Calculated properties

Compound & Symmetry & Case & Method & Remark & Result & experiment \\
\hline
As$_2$S$_2$Te & R3m, No. 160 & - & optPBE-vdW & - & formation energy -0.13 eV per atom & - \\
AgPSeTe & R3m, No. 160 & - & r2SCAN & - & computed smallest direct gap 0.225 eV & - \\
HgS$_2$Sn$_4$Te$_3$ & I4/mmm, No. 139 & - & PET-OMat-S (machine-learned potential) & - & lowest optical phonon at the zone centre (negative if imaginary) -93.23 cm⁻¹ & - \\
Fe$_3$Mn$_4$Ni & P-4m2, No. 115 & - & MEAM (force field) & - & shear modulus (Hill average) 47.95 GPa; Young's modulus (Hill average) 130.2 GPa; elastic constant C11 189.8 GPa; elastic constant C12 137.0 GPa; elastic constant C13 131.5 GPa; elastic constant C33 189.4 GPa & - \\
HfGe3O8 & Cc & - & PBEsol0 & doubtful: it includes the strain energy of another functional's geometry & energy relative to the P2 order 7.594 meV/atom & - \\
beta-H$_2$NiO$_2$ & - & - & LDA & - & computed band gap 0.68 eV & band gap = 3.5 eV (powder, UV-Vis diffuse reflectance edge) \\
CrV$_4$ & R-3m, No. 166 & uniaxial [0001] strain of -3% & r2SCAN & - & volume 12.8 Å³ per atom & - \\
LiMgRbTe$_2$ & I-4m2, No. 119 & - & PBEsol & - & shear modulus (Hill average) 10.57 GPa; Young's modulus (Hill average) 26.88 GPa; elastic constant C11 44.87 GPa; elastic constant C12 7.45 GPa; elastic constant C13 10.44 GPa & - \\
Cs3VTe4 & I-43m & - & PBEsol & without LO-TO splitting & highest zone-center phonon frequency 308 cm⁻¹ & - \\
Mg$_2$Pb$_3$Se$_2$Te$_3$ & Immm, No. 71 & - & MACE-MPA-0 (machine-learned potential) & without LO-TO splitting & highest zone-center phonon frequency 218 cm⁻¹ & - \\
Al$_2$Fe$_3$ & Fdd2, No. 43 & (010)-plane biaxial strain: -2.4% & OFR2 & - & net magnetic moment 1.24 μB per atom & - \\
K2PdF3Cl & Amm2 & - & LDA & - & median energy of the optical transitions 8.859 eV & - \\
Co-Pt-Ru-Al compound CoPtRu2Al4 & P4mm, No. 99 & on the lattice of CoPtNi2Al4 & PBEsol+DMFT & - & computed band gap 0.00 eV & - \\
Al$_4$As$_3$GaN$_2$ & R3m, No. 160 & - & PBEsol & - & density of states within about 0.2 eV of the Fermi level 0.077 states/eV per atom & - \\
Ag$_3$AlPd$_4$ & I4/mmm, No. 139 & - & BLYP & - & density of states within about 0.2 eV of the Fermi level 0.225 states/eV per atom & - \\
S$_4$SnZr & C2/m, No. 12 & lattice parameters set to ZrTiS$_4$ values & HSE06+D3(BJ) & - & computed band gap 0.82 eV & - \\
R-Nb2O5 & C2/m & -1.2% uniaxial strain along [001] & GLLB-SC & - & hole mass (harmonic mean over directions) 2.185 m_e & - \\
C$_2$HgN$_2$O$_2$ & Cmce, No. 64 & under an applied pressure of 1.5 GPa & HSE06+BSE & - & binding energy of the lowest direct exciton 1.483 eV; refractive index at 589 nm with excitons 1.964 & - \\
anatase-type tin(IV) oxide & - & - & PBEsol & - & volume 13.8 Å³ per atom & SnO2 (P42/mnm): volume = 11.91 Å³/atom (diffraction) \\
NiPt & R-3m, No. 166 & ferromagnetically ordered & PBEsol & - & computed band gap 0.00 eV & Pt0.5Ni0.5 (alloy, disordered fcc, Fm-3m): band gap = 0 eV (a metal, no gap) \\
WN (tungsten mononitride) & I4$_1$md, No. 109 & - & r2SCAN & - & density 16.15 g/cm³; mean distance to the nearest neighbour 2.163 Å; lattice constant a 2.877 Å; lattice constant c 9.829 Å; mean distance from the N site to its 6 nearest neighbours 2.190 Å & WN (hexagonal, P-6m2): density = 15940 kg/m³ \\
AgCu$_2$Sn$_4$ & C2/m, No. 12 & - & optPBE-vdW & - & computed band gap 0.00 eV & - \\
Ge$_2$HgMgP$_4$ & I-4, No. 82 & uniaxial [001] strain of -1.2% & PBEsol+D3 & - & volume 21.5 Å³ per atom & - \\
Al$_6$IrY & P4/mmm, No. 123 & - & PBEsol+SOC & - & density of states within about 0.2 eV of the Fermi level 0.355 states/eV per atom & - \\